Calculated properties

NaCl-type strontium monoxide
functional: LDA
polycrystalline longitudinal elastic wave velocity vl: 5.997 km/s
vt (polycrystal): 3.482 km/s
Debye temperature from elastic constants: 454.1 K
measured: longitudinal speed of sound 5.771 km/s (rock salt, single crystal, 298 K, Hill average from single-crystal constants, ultrasonic pulse), transverse speed of sound 3.43 km/s (rock salt, single crystal, 300 K, Hill average from single-crystal constants, ultrasonic pulse), Debye temperature 437.8 K (rock salt, 298 K, from elastic constants, Hill average of single-crystal elastic constants, ultrasonic pulse)

antifluorite Na2S (Fm-3m)
functional: GLLB-SC
me*: 0.38 m_0

CSi7 (P3m1, no. 156)
functional: LDA
density of states within about 0.2 eV of the Fermi energy: 0.114 states/eV per atom

hexagonal lanthanum oxysulphide, +3% biaxial strain parallel to (0001)
functional: PET-OMAD-S+D3(BJ) (machine-learned potential)
energy relative to the unstrained structure: 18.93 meV/atom
mean in-plane stress σ∥ (positive = tensile): 5.308 GPa

Hf2ZrC2N (P-3m1)
functional: PBE
mean atomic volume: 13 Å³ per atom

MoPd3 (I4/mmm, no. 139)
functional: PET-MAD-S 1.6 (machine-learned potential)
Hill shear modulus: 77.35 GPa
Young's modulus (Voigt–Reuss–Hill average): 204.1 GPa
elastic stiffness coefficient c11: 254.9 GPa
elastic stiffness coefficient c12: 170.4 GPa
elastic stiffness coefficient c13: 146.2 GPa
elastic stiffness coefficient c33: 258.8 GPa

KSbZn (P-6m2, no. 187)
functional: GW (G0W0 from PBEsol)
computed VBM–CBM gap: 1.1 eV

AlAs3Ga2 (I-4m2, no. 119), uniaxial strain ∥ [100]: +0.75%
functional: PBEsol
me*: 0.05 m_0

NbPtRuTi (P4mm, no. 99)
functional: PET-MAD-S 1.6 (machine-learned potential)
elastic stiffness coefficient c44: 72.23 GPa
Poisson's ratio from the Hill-averaged bulk and shear moduli: 0.363
polycrystalline longitudinal elastic wave velocity vl: 4.761 km/s
vt (polycrystal): 2.208 km/s
Debye temperature from elastic constants: 296.3 K

omega-phase titanium
functional: GFN1-xTB (tight binding)
mean atomic volume: 18 Å³ per atom
measured: Ti (P63/mmc): volume 17.66 Å³/atom (diffraction)

AuZn2 (Fm-3m, no. 225)
functional: PET-OMAD-S (machine-learned potential)
formation energy per atom: -0.1 eV per atom

fluorite-type lutetium dihydride (Fm-3m, no. 225)
functional: PET-OMAD-S (machine-learned potential)
polycrystalline longitudinal elastic wave velocity vl: 5.008 km/s
vt (polycrystal): 3.205 km/s
Debye temperature from elastic constants: 482.8 K
measured: Debye temperature 361 K

zinc-blende InAs (F-43m), at 4.5 GPa
functional: PBEsol
polycrystalline longitudinal elastic wave velocity vl: 4.311 km/s
vt (polycrystal): 2.083 km/s
Debye temperature from elastic constants: 234.2 K
measured: InAs (F-43m) at ambient pressure: longitudinal speed of sound 4.35 km/s, transverse speed of sound 2.35 km/s; InAs (zincblende, F-43m) at ambient pressure: Debye temperature 251 K (calorimetric, low-temperature limit)

LaPb3 (Pm-3m), at 4 GPa
functional: PBEsol
Poisson's ratio from the Hill-averaged bulk and shear moduli: 0.313
polycrystalline longitudinal elastic wave velocity vl: 3.155 km/s
vt (polycrystal): 1.646 km/s
Debye temperature from elastic constants: 182.1 K

zinc blende cadmium(II) telluride (F-43m, no. 216), +2% biaxial strain parallel to (001)
functional: LDA
energy relative to the unstrained structure: 3.349 meV/atom
mean in-plane stress σ∥ (positive = tensile): 0.850 GPa

CMoN2Nb2 (P-6m2, no. 187)
functional: WC
density of states within about 0.2 eV of the Fermi energy: 0.309 states/eV per atom

xenotime yttrium(III) phosphate (I41/amd, no. 141)
functional: PET-OMAD-S (machine-learned potential)
bulk modulus K: 143 GPa
measured: bulk modulus 149 GPa (zircon, 300 K, synchrotron powder XRD)

4H-metallic silver (P63/mmc, no. 194), P63/mmc starting geometry
functional: PBEsol
density of states within about 0.2 eV of the Fermi energy: 0.270 states/eV per atom
direction-averaged Drude plasma frequency: 8.988 eV
free-carrier plasma energy in the ab plane: 8.992 eV
ωp ∥ c: 8.979 eV
ρ × λ (directional average): 8.486 10⁻¹⁶ Ω m²
bulk resistivity × MFP, basal plane: 8.315 10⁻¹⁶ Ω m²
measured: Ag (Fm-3m): plasma energy 9.01 eV, plasma energy 9.2 eV (optical constants), plasma energy 9.01 eV (from infrared optical properties)

Ca2N2Zn (I4/mmm, no. 139)
functional: TASK
computed lowest direct bandgap: 1.965 eV
measured: smallest direct gap 1.9 eV (crystalline Ca2N2Zn, powder)

RbO3Br (R3m), +1% biaxial strain in the (0001) plane
functional: PBEsol
lowest ω_opt(Γ) (< 0 if imaginary): 73.56 cm^-1

B1 strontium monosulfide, +3% biaxial strain parallel to (111)
functional: HSE06@PBE
computed VBM–CBM gap: 3.4 eV
measured: unstrained SrS (Fm-3m): band gap 4.1 eV (298 K)

B8MgSc3 (P6/mmm, no. 191)
functional: LDA
computed VBM–CBM gap: 0.0 eV

calcium boride (Pm-3m, no. 221)
functional: PBEsol
remark: without LO-TO splitting
maximum zone-center phonon frequency (no LO-TO splitting): 1302 cm^-1
measured: highest zone-centre phonon 1291 cm⁻¹ (13 K, Raman scattering)

rock salt cadmium monoxide, -0.75% biaxial strain parallel to (111)
functional: PBE+D3(BJ)
remark: doubtful
density of states within about 0.2 eV of the Fermi energy: 0.044 states/eV per atom

rock-salt TiC (Fm-3m), +1.6% biaxial strain in the (110) plane
functional: MEAM (force field)
mean atomic volume: 11 Å³ per atom
measured: unstrained TiC (Fm-3m): volume 10.13 Å³/atom (diffraction)

YScGa2N4 (P4mm)
functional: LDA
remark: doubtful: it includes the strain energy of another functional's geometry
formation energy per atom: -1.2 eV per atom

Al2RhTi (P4/mmm, no. 123)
functional: r2SCAN
ρ × λ (directional average): 10.04 10⁻¹⁶ Ω m²
bulk resistivity × MFP, basal plane: 8.835 10⁻¹⁶ Ω m²
ρλ along the c-axis: 13.80 10⁻¹⁶ Ω m²
Poisson's ratio from the Hill-averaged bulk and shear moduli: 0.300
polycrystalline longitudinal elastic wave velocity vl: 6.651 km/s
vt (polycrystal): 3.553 km/s

Ag3Fe (Pm-3m, no. 221)
functional: PBE
remark: not the ground state
net magnetic moment μ: 0.7 μB/atom

CHfN2Zr2 (P-3m1, no. 164)
functional: r2SCAN
density of states within about 0.2 eV of the Fermi energy: 0.270 states/eV per atom
Hill shear modulus: 172.5 GPa
Young's modulus (Voigt–Reuss–Hill average): 420.2 GPa
elastic stiffness coefficient c11: 476.3 GPa
elastic stiffness coefficient c12: 128.5 GPa
elastic stiffness coefficient c13: 145.9 GPa

gamma-molybdenum monocarbide (P-6m2, no. 187), uniaxial [11-20] strain of +1.5%, laterally clamped
functional: LDA
density of states within about 0.2 eV of the Fermi energy: 0.214 states/eV per atom
Fermi velocity averaged over the Fermi surface: 5.664 10⁵ m/s

B3 beryllium selenide
functional: PET-OMAD-S (machine-learned potential)
polycrystalline longitudinal elastic wave velocity vl: 5.771 km/s
vt (polycrystal): 3.444 km/s
Debye temperature from elastic constants: 442.4 K

CdSiSr (P-6m2, no. 187)
functional: PBE
bulk resistivity × MFP, basal plane: 28.20 10⁻¹⁶ Ω m²
ρλ along the c-axis: 33.51 10⁻¹⁶ Ω m²